DFT results

- CdSb-type ZnSb: optB86b-vdW a 6.242 Å, b lattice parameter 7.752 Å, unit-cell parameter c 8.129 Å; vs measured: a = 6.205, b = 7.746, c = 8.103 Å (orthorhombic ZnSb, 300 K, powder XRD, on the paper's own axes)
- Ba9SrTi10O30 [P4]: r²SCAN+rVV10 a 8.856 Å, unit-cell parameter c 8.094 Å
- CsNbB₂O₆ [Pmn2₁]: LAK a 7.580 Å, b lattice parameter 4.040 Å, unit-cell parameter c 9.745 Å; vs measured: a = 7.527, b = 3.988, c = 9.717 Å (diffraction, on the paper's own axes)
- Na₂ZnGe₂Se₆ [I4/mcm]: PBE0 a 7.916 Å, unit-cell parameter c 18.933 Å; vs measured: a = 7.757, c = 18.734 Å (293 K, diffraction)